DFT results

HSE06 predicts that MgCd2Hg2Se5 in I-4m2 has an atomic volume of 28.6 A^3/atom.

LDA predicts that C26H10N4 in P-1, No. 2 (at 6 GPa) (remark: doubtful: the cell isn't fully relaxed) has an atomic volume of 8.1 A^3/atom. As measured, C26H10N4 (P-1) at ambient pressure has a volume of 12.45 Å³/atom (100 K, diffraction).